rVV10 run on C14H8ClNO2 (space group P2_12_12_1, orthorhombic), at 4.5 gigapascals (remark: without LO-TO splitting) finished: highest Γ-point phonon frequency = 3187 cm⁻¹
LDA run on β-oxygen (space group R-3m, rhombohedral) finished: maximum local spin moment = 1.000 μB, ΔE relative to C2/m = 6.37 meV per atom
PBEsol+DMFT run on LaLu2Co2B2O3 (space group I4/mmm, tetragonal) finished: calculated electronic band gap = 0.00 eV
r²SCAN run on Y3AsS3 (space group Cm, monoclinic), same cell size and shape as In3AsS3 (remark: doubtful) finished: m_h* (harmonic average over directions) = 1.607 m_e
rVV10 run on argentic fluoride (space group Cmce, orthorhombic) finished: compression modulus = 52 GPa
r²SCAN run on Pt4S (space group P-421c), at 10 GPa finished: volume = 14.7 Å3/atom
TM run on pentavanadium octasulfide (space group C2/m, monoclinic), +1.5% biaxial strain parallel to (100) finished: DOS within ~0.4 eV of E_F = 0.450 states/eV per atom, spin polarization near the Fermi level = 59.86 %, maximum local spin moment = 1.874 μB; vs expt.: unstrained V5S8 (C2/m): ordered moment 1.5 μB (for V, neutron diffraction)
rev-vdW-DF2 run on AlS2 (space group P-1, triclinic) finished: Voigt–Reuss–Hill shear modulus = 14.20 GPa, isotropic Young's modulus in the Voigt–Reuss–Hill (VRH) scheme = 35.40 GPa, ν_VRH = 0.247
PBEsol+SOC run on U2Pd2Sn (space group P4/mbm, tetragonal) finished: DOS within ~0.2 eV of E_F = 2.540 states/eV per atom, maximum local spin moment = 1.589 μB, largest orbital moment magnitude on any atom = 2.310 μB; vs expt.: ordered moment 2 μB (for U, 10 K, neutron diffraction)
r²SCAN run on FeAu (space group P4/mmm) finished: net magnetization = 1.54 μ_B/atom
MS-PBEl run on Sr3PbTi2O9 (space group P-3m1, trigonal) finished: volume = 13.3 Å3/atom
HSE06 run on Sn3Cd3Se5Te (space group P4mm, tetragonal) finished: calculated electronic band gap = 0.00 eV
HSE06 run on Sr2LuO3F (space group P4/nmm, tetragonal) finished: theoretical density = 5.952 g/cc, mean NN distance = 2.242 Å, lattice constant a = 4.245 Å, length of lattice vector c = 12.92 Å, average Lu-site bond length (5 nearest neighbors) = 2.141 Å
PET-MAD-S 1.6 (machine-learned potential) run on RbCuF6 (space group R-3, rhombohedral), same cell size and shape as CsCuF6 finished: elastic stiffness constant C11 = 15.66 GPa, elastic stiffness constant C12 = 5.88 GPa, elastic stiffness constant C13 = 5.58 GPa, elastic stiffness constant C33 = 8.48 GPa, elastic stiffness constant C44 = -8.69 GPa
r2SCAN+D3(BJ) run on TaNbS4 (space group Cm) finished: theoretical density = 5.729 g/cc, mean NN distance = 2.456 Å, lattice constant a = 11.53 Å, b lattice parameter = 13.31 Å, length of lattice vector c = 7.187 Å, conventional-cell β = 122.3 degrees
r²SCAN run on Ta2IrAl3 (space group P63/mmc) finished: volume = 15.3 Å3/atom